DFT results

When Hf4TiSn3O16 in Immm is calculated with r²SCAN, the volume per atom is 12.1 Å^3/atom.
When cubic boron nitride (temperature: 300, grain: 20) is calculated with r²SCAN, the lattice thermal conductivity along the c axis at 300 K (BTE, r2SCAN) is 849.69 W/m·K. As measured, it has a thermal conductivity of 7.4 W/(cm K) (zinc blende, 300 K, highest experimentally achieved).
When orthorhombic Be5Te4Se in Imm2, #44 (temperature: 300) is calculated with r²SCAN+rVV10, the κL along the highest-κ direction at 300 K (r2SCAN, BTE) is 50.42 W/m·K, the directionally averaged lattice thermal conductivity κl at 300 K for a monoisotopic composition (Peierls–Boltzmann equation, r2SCAN) is 58.89 W/m·K, the four-phonon scattering fraction for heat-carrying modes at 300 K from the Boltzmann transport equation with r2SCAN is 6.8 %, the cutoff MFP giving half of the total lattice thermal conductivity at 300 K by the BTE with the r2SCAN meta-GGA is 136.1 nm, the phononic thermal conductivity κph parallel to the crystallographic a axis at 300 K from the BTE at the r2SCAN level is 50.42 W/m·K and the κL along b at 300 K (r2SCAN, phonon BTE) is 32.81 W/m·K.
We ran HSE06 with spin-orbit coupling where it matters, at 300 K on orthorhombic PdSeS in P2_12_12_1, #19 (carriers: electrons) and found that its conduction-band DOS effective mass from HSE06 is 1.09 m0.
We ran Boltzmann equation in PET-MAD, on a structure that the potential relaxed and DFT didn't on rhombohedral AgCu3O2 in R-3m, #166 (temperature: 300) and found that its κC/(κP + κC) at 300 K (phonon BTE, ML potential) is 6.20 %, its relative contribution of four-phonon processes to the scattering of heat-carrying modes at 300 K, from the Boltzmann transport equation with a machine-learned potential is 18.5 %, its phonon mean free path at 50% cumulative lattice thermal conductivity at 300 K (BTE, machine-learning potential) is 6.4 nm, its a-axis lattice thermal conductivity at 300 K (BTE, machine-learned potential) is 2.54 W/m·K, its bb component of the lattice thermal conductivity tensor at 300 K (BTE with MLIP force constants) is 2.54 W/m·K and its c-axis phonon thermal conductivity κph at T = 300 K (Boltzmann transport equation, MLFF) is 3.31 W/m·K.
We ran full matrix elements in PBEsol, on HSE06's bands on rhombohedral TlHoS2 in R-3m, #166 and found that its electron mobility calculated with full electron–phonon matrix elements is 17 cm²/Vs.
When rhombohedral TaSi2N4 in R3m, #160 is calculated with r²SCAN, the maximum local magnetic moment is 0.28 Bohr magnetons, the magnetisation μ0M is 0.00 T and the energy by which FM order is favored over the best competing order is -35 meV per magnetic atom.
When tetragonal TlIn4 in I4/m, #87 is calculated with r²SCAN+rVV10, from the Fermi surface, the ⟨ħω_p⟩ is 9.07 eV.
We ran HSE06 on rhombohedral Rb10Pt9S14 in R3m, #160 and found that its calculated smallest direct band-gap energy Eg,dir is 2.10 eV.
We ran r²SCAN+rVV10 on tetragonal In2SbP in I-42d, #122 and found that its phononic thermal conductivity κph parallel to the crystallographic a axis at 300 K from the BTE at the r2SCAN level is 13.57 W/m·K, its κL along b at 300 K (r2SCAN, phonon BTE) is 13.57 W/m·K, its lattice thermal conductivity along the c axis at 300 K (BTE, r2SCAN) is 12.81 W/m·K, its cutoff MFP giving half of the total lattice thermal conductivity at 300 K by the BTE with the r2SCAN meta-GGA is 387.4 nm, its directionally averaged lattice thermal conductivity κl at 300 K for a monoisotopic composition (Peierls–Boltzmann equation, r2SCAN) is 13.36 W/m·K and its four-phonon scattering fraction for heat-carrying modes at 300 K from the Boltzmann transport equation with r2SCAN is 16.9 %.
We ran AMSET without the carriers' screening of phonons (r²SCAN's bands fitted to HSE06's, with spin-orbit coupling) on CaSb2Te4 in R-3m and found that its relative contribution of polar optical phonons to electron scattering in the pure crystal at 600 K is 96 %, its ratio of the maximum n-type power factor along the best axis to the worst-axis power factor at the same carrier concentration (AMSET, 600 K) is 9.3, its maximum n-type power factor along the best axis at 600 K (AMSET) is 5.9 μW/(cm K²), its electron conductivity σn at 600 K (10¹⁹ electrons/cm³, AMSET) is 87 S/cm and its μe (n = 10¹⁹ cm⁻³, 600 K, AMSET) is 54 cm²/Vs.
We ran HSE06 on rhombohedral NaGa3(SeO4)2F6 in R-3m, #166 and found that its magnetic moment is 0.00 μ_B/atom.
When tetragonal CuAlTe2 (copper aluminum telluride) in I-42d, #122 is calculated with HSE06+D3, the calculated smallest direct band-gap energy Eg,dir is 2.26 eV, the calculated SOC-corrected band gap is 2.05 eV, the calculated density is 5.46 g/cm3 and the E_hull (compound itself excluded from the hull) is -46 meV per atom. Experimentally, it has a band gap of 2.06 eV, a band gap of 2.06 eV (approximate) and a density of 5.5 g/cm³ (chalcopyrite).
When BaCd2BiSb in Pnma is calculated with rev-vdW-DF2, the calculated density is 7.09 g/cm3, the E_hull (compound itself excluded from the hull) is 38 meV per atom and the density of states at the Fermi level is 0.01 per eV per atom.
When trigonal NaLa2Ga3GeAs4O2 in P3m1, #156 is calculated with HSE06, the calculated smallest direct band-gap energy Eg,dir is 0.22 eV, the calculated density is 5.26 g/cm3 and the E_hull (compound itself excluded from the hull) is 29 meV per atom.
We ran HSE06 on trigonal AgScSe2 in P-3m1, #164 and found that its calculated electronic band gap is 1.57 eV.